Computed values

- rhombohedral perovskite HgTiO₃ (R3̄c): r²SCAN+rVV10 electron effective mass m* 0.47 m_e
- BaCu2S2 (I4/mmm): r²SCAN optical dielectric constant 8.46
- antifluorite Li₂S (Fm3̄m): HSE V/N 15.2 A^3/atom; vs observed: volume 15.62 Å³/atom (diffraction)
- chalcopyrite CuGaTe₂: r²SCAN+rVV10 density 5.98 g/cm3, energy above the lowest-energy combination of other phases -34 meV per atom, E_coh per atom 3.35 eV/atom; vs observed: density 5.99 g/cm³ (chalcopyrite), cohesive energy 3.239 eV per atom (heat of atomization)